First-principles data

r²SCAN+D3 run on PBr3Cl14 (space group R3) finished: volume = 29.3 Å³/atom
r²SCAN+rVV10 run on monoclinic B3Se2S3I (space group P21/m) finished: magnetic moment = 0.00 μB/atom
r²SCAN run on monoclinic NaAgF4 (space group C2/m) finished: volume = 14.5 Å³/atom [expt.: NaAgF4 (I4/mcm): volume 13.50 Å³/atom (diffraction)]
GGA-PBE run on monoclinic Sc2RuB6 (space group P2/m) finished: bulk modulus = 215 GPa
HSE run on triclinic RbCa(OH)3 (space group P1) finished: calculated least direct gap = 5.83 eV
r²SCAN run on triclinic ZrTeO4F2 (space group P1) finished: bulk modulus = 36 GPa
HSEsol run on tetragonal Au6TeS2 (space group P42/nnm) finished: calculated least direct gap = 2.98 eV, calculated band gap with spin-orbit coupling = 2.62 eV, density = 9.40 g/cm³, energy above competing phases = 54 meV/atom
HSE run on trigonal Pb3ZnSi5O14 (space group P321) finished: formation energy = -2.28 eV/atom
r²SCAN run on SmAgAs2 (space group Pnma) (remark: 4f moments left out) finished: magnetic moment = 0.00 μB/atom
GGA-PBE run on orthorhombic dicesium telluride (space group Pnma), without spin polarization finished: volume = 54.8 Å³/atom
r²SCAN run on Nb5B2P (space group P4/mbm) finished: volume = 14.3 Å³/atom
r²SCAN+U run on orthorhombic RbNiPO4 (space group Pna21) finished: formation energy = -2.17 eV/atom